First-principles data

formula, symmetry, observed, functional, volume [Å³ per atom]
Ba2AuIn7, P4mm, -, r²SCAN, 29.0
Au5GeSb4, I4/mmm, -, r²SCAN, 22.5
C5H2S4, P212121, "volume 15.96 Å³/atom (294 K, diffraction)", r²SCAN+rVV10, 15.2
Ba3Pd2, R-3, -, r²SCAN, 35.7